Simulation summary

Task: estimate the PET-OMat-S (machine-learned potential) result for monoclinic CrW₇ (#12) (remark: without LO-TO splitting).
Answer: highest optical phonon frequency at Γ 248 1/cm

Task: estimate the LDA result for hexagonal WC (P-6m2) (remark: without LO-TO splitting).
Answer: highest optical phonon frequency at Γ 631 1/cm

Q: What does r²SCAN give for akimotoite (MgSiO3) (R-3) (-1.5% biaxial strain in the (0001) plane) (remark: without LO-TO splitting)?
A: The highest optical phonon frequency at Γ is 817 1/cm.
Measurements on unstrained MgSiO3 (R-3) find a highest zone-centre phonon of 802 cm⁻¹ (powder, 293 K, Raman spectroscopy).

Q: What does SevenNet-l3i5 (machine-learned potential) give for tetragonal AsPt₂ (#129) (remark: doubtful: it relaxed to a cell whose proportions differ from the given one's by over 8%; without LO-TO splitting)?
A: The highest optical phonon frequency at Γ is 226 1/cm.

Task: estimate the PET-OMat-S (machine-learned potential) result for ScGa2Al3N6 (Cm) (remark: without LO-TO splitting).
Answer: highest optical phonon frequency at Γ 760 1/cm

Q: What does MACE-MPA-0+D3(BJ) (machine-learned potential) give for wurtzite GaSb (P63mc) (remark: without LO-TO splitting)?
A: The highest optical phonon frequency at Γ is 214 1/cm.
Measurements on GaSb (zinc blende, F-43m) find a highest zone-centre phonon of 225.6 cm⁻¹ (Raman scattering).

Task: estimate the MACE-MPA-0 (machine-learned potential) result for GeSc2Se4 (I-4m2) (remark: without LO-TO splitting).
Answer: highest optical phonon frequency at Γ 216 1/cm

Q: What does PBE give for tetragonal Ag₂BrH (#129) (remark: without LO-TO splitting)?
A: The highest optical phonon frequency at Γ is 1597 1/cm.

Q: What does PET-OMAD-S (machine-learned potential) give for trigonal CSi₃ (#156) (-0.5% [0001] uniaxial strain) (remark: without LO-TO splitting)?
A: The highest optical phonon frequency at Γ is 704 1/cm.

Task: estimate the PET-OMAD-S (machine-learned potential) result for rhombohedral AgSeTeZr (#160) (remark: without LO-TO splitting).
Answer: highest optical phonon frequency at Γ 232 1/cm

Task: estimate the PET-OMAD-S (machine-learned potential) result for orthorhombic Bi₂GeSe₂Te₂ (#44) (remark: without LO-TO splitting).
Answer: highest optical phonon frequency at Γ 176 1/cm

Q: What does SevenNet-0 (machine-learned potential) give for cubic O₆PbSr₂Zr (#225) (remark: without LO-TO splitting)?
A: The highest optical phonon frequency at Γ is 780 1/cm.

Q: What does PBEsol give for cubic anhydrous zinc sulfate (#216) (pressure: 1.5 GPa) (remark: without LO-TO splitting)?
A: The highest optical phonon frequency at Γ is 1155 1/cm.

Task: estimate the PET-OMAD-S (machine-learned potential) result for rhombohedral SeTe₆Zn₇ (#166) (remark: without LO-TO splitting).
Answer: highest optical phonon frequency at Γ 153 1/cm

Q: What does PET-OMAD-S (machine-learned potential) give for orthorhombic O₄TiW (#65) (remark: without LO-TO splitting)?
A: The highest optical phonon frequency at Γ is 695 1/cm.

Q: What does GFN1-xTB (tight binding) give for rhombohedral ordered In₀.₄Ga₀.₆N (#160) (remark: without LO-TO splitting)?
A: The highest optical phonon frequency at Γ is 504 1/cm.